First-principles data

## NaYBi6 in P4/mmm, -1% biaxial strain in the (001) plane
GGA-PBEsol results
a-axis lattice constant: 4.778 Å
cell length c: 10.13 Å
theoretical density: 9.812 g cm⁻³
mean nearest-neighbour distance: 3.378 Å
shortest Y–neighbor distance in the first coordination shell: 3.378 Å
d_max from Y to its first coordination shell: 3.470 Å

## LiGaGe-type LiZnSb, P = 3 GPa
PBE+D3 results
computed bandgap energy: 0.5 eV

## Cd5Zn2SSe6 in R3m, (10-10) plane strained biaxially by +4.5%
GGA-PBEsol results
out-of-plane strain ε⊥ for the (10-10) orientation: -4.510 %

## β-Si3N4, -1.5% strain applied along the [0001] axis
GFN1-xTB (tight binding) results
average electron effective mass: 1.21 m0
measured: Si3N4 (amorphous): electron mass 0.5 m_e (film, approximate value)

## Fe3Mn6GeSi2 in P-3m1, (0001) plane strained biaxially by -2.25%
GGA-PBEsol results
a-axis lattice constant: 3.846 Å
cell length c: 9.778 Å
theoretical density: 8.299 g cm⁻³
mean nearest-neighbour distance: 2.362 Å
shortest Mn–neighbor distance in the first coordination shell: 2.358 Å
d_max from Mn to its first coordination shell: 2.808 Å

## In3AlGa2S3Se3 in Cm
r²SCAN results
computed min. direct gap: 1.284 eV

## GaAl2N3 in C222, +1% biaxial strain in the (100) plane
DFT-LDA results
computed min. direct gap: 3.197 eV
measured: GaAl2N3 (alloy, P63mc): band gap 4.87 eV (film, optical transmittance and reflectance)

## Ga4P2AsSb in R3m
GGA-PBE results
enthalpy of formation: -0.3 eV atom⁻¹

## tantalum niobium oxide (TaNbO5) in Pmn2_1, +2% strain applied along the [001] axis
r²SCAN+rVV10 results
computed min. direct gap: 3.122 eV

## TaPtAs2I2 in Pm
PBE+D3(BJ) results
density of electronic states g(E) within roughly 0.2 eV on either side of the Fermi level: 0.405 states/eV per atom

## Mo-Ru compound Mo2Ru3 in R-3m
GGA-PBE results
a-axis lattice constant: 2.746 Å
cell length c: 33.66 Å
theoretical density: 11.22 g cm⁻³
mean nearest-neighbour distance: 2.738 Å
shortest Ru–neighbor distance in the first coordination shell: 2.729 Å
d_max from Ru to its first coordination shell: 2.761 Å

## GaAs in P63mc, on the lattice of GaP
GGA-PBEsol results
lowest ω_opt(Γ) (< 0 if imaginary): 36.45 1/cm

## HfCu2Al in P4mm
GGA-PBE results
V/N: 15 Å³/atom

## MnBiSbTe4, sheet
GGA-PBEsol results
net magnetic moment μ: 0.7 μB per atom

## rutile NbO2 in P42/mnm
GGA-PBE results
density of electronic states g(E) within roughly 0.2 eV on either side of the Fermi level: 0.499 states/eV per atom

## spinel MgGa2O4, (001) plane strained biaxially by -1%
PET-OMAD-S (machine-learned potential) results
total energy per atom referenced to zero strain: 1.395 meV atom⁻¹
mean in-plane stress σ∥ (positive = tensile): -2.070 GPa